Calculated properties

Compound  Space group  Case  Theory  Remark  Result  observed
CsLiSe  P-6m2  -  DFT-HSE06  -  calculated minimum vertical band gap 3.136 eV  -
MgAg2SnS4  I-42m  -  DFT-HSE06  -  calculated minimum vertical band gap 1.637 eV  -
cesium hexafluorohafnate (Cs2HfF6)  Fm-3m  -  DD-r²SCANH  -  calculated minimum vertical band gap 12.95 eV  -
InAl2N3  I-4m2  -  AM05  -  calculated minimum vertical band gap 1.883 eV  -
Cd2Mg5Se7  R3m  -  DFT-PBEsol  -  calculated minimum vertical band gap 1.529 eV  -
InCuHgSiS4  I-4  on the lattice of AgCuHgSiS4  HISS  doubtful  calculated minimum vertical band gap 1.335 eV  -
wurtzite GaP  P63mc  +1.5% biaxial strain in the (11-20) plane  DFT-HSE06  -  calculated minimum vertical band gap 2.156 eV  GaP (P63mc): band gap 2.19 eV (nanostructure, film, 10 K, photoluminescence excitation)
K2SBr6  Fm-3m  -  DFT-HSE06  -  calculated minimum vertical band gap 2.526 eV  -
Hg2SnGeP4  I-4  -  DFT-HSE06  -  calculated minimum vertical band gap 0.586 eV; harmonic mean of the directional hole effective masses 0.103 m_e  -
SnHgS2  P3m1  +1% uniaxial strain along [11-20]  DFT (LDA)  -  calculated minimum vertical band gap 0.720 eV  -
trirutile-type MgBi2O6  -  (001) in-plane biaxial strain of +1%, no out-of-plane cell relaxation  CAM-B3LYP  -  calculated minimum vertical band gap 3.898 eV  unstrained MgBi2O6 (P42/mnm): optical gap 1.8 eV (diffuse reflectance)
NaAlAsH  P63mc  -  DFT-HSE06  -  calculated minimum vertical band gap 3.395 eV  -
InSbS3  Cmc21  +1.2% uniaxial strain along [010]  DFT (LDA)  -  calculated minimum vertical band gap 1.147 eV  -
lithium nitride (Li3N)  Pm-3m  -  DFT-HSE06  -  calculated minimum vertical band gap 2.571 eV  -
SrHOI  P63mc  under biaxial strain of -2% in the (0001) plane  DFT-HSE06  -  calculated minimum vertical band gap 4.524 eV  -
CaN6  Fddd  -  DFT-PBEsol  -  calculated minimum vertical band gap 3.427 eV  -
KBa2BiO5  Immm  under biaxial strain of -3% in the (010) plane  MN12-SX  -  calculated minimum vertical band gap 3.276 eV  -
BNbO4  F-43m  -  DFT-HSE06  -  calculated minimum vertical band gap 6.331 eV  -
SnSi5  I-4m2  at 3 GPa  WC  doubtful: the gap is so narrow that the bands may be crossed or inverted  calculated minimum vertical band gap 0.162 eV  -
LiAgPb2I6  R3  pressurized to 4 GPa  DFT-r2SCAN  -  calculated minimum vertical band gap 2.852 eV  -
zinc-blende BP  F-43m  -2% biaxial strain in the (110) plane  DFT-HSE06  -  calculated minimum vertical band gap 4.146 eV  BP (F-43m): smallest direct gap 4.25 eV (film, photo- and electroreflectance)
indium vanadate (InVO4)  P2/c  lattice parameters set to InTaO4 values  GW (G0W0@r²SCAN)  -  calculated minimum vertical band gap 2.760 eV  -
LiBa2AgP2  P-6m2  -  PBE0-1/3  -  calculated minimum vertical band gap 2.472 eV  -
Na3InP2  Ibam  -  DFT-HSE06  -  calculated minimum vertical band gap 1.523 eV  Na3InP2 (P21/c): band gap 1.37 eV (powder, UV-Vis reflectance)